In the lab, La3Sn (Pm-3m) shows a = 5.125 Å (diffraction). At the PBEsol level, La3Sn (Pm-3m) shows a lattice constant a of 4.945 angstrom, a ρ of 7.354 g/cm^3 and a mean nearest-neighbor separation of 3.496 angstrom.
According to SCAN, NbTa3P4 (Pm) has a density of states within about 0.2 eV of the Fermi energy of 0.366 states/eV per atom.
At the r2SCAN+SOC level, orthorhombic HgBe3S2Se2 (Pmm2) (-2% equibiaxial strain in (010)) (remark: doubtful) shows a directional harmonic mean hole mass ⟨1/mh*⟩⁻¹ of 0.490 m0.
At the PBEsol level, monoclinic HfZrO4 (HZO) (Pc) shows a ρ of 8.057 g/cm^3, a mean nearest-neighbor separation of 2.074 angstrom, a lattice constant a of 5.105 angstrom, a b-axis lattice constant of 5.186 angstrom, a c lattice constant of 5.270 angstrom and a β (conventional cell) of 99.60 °.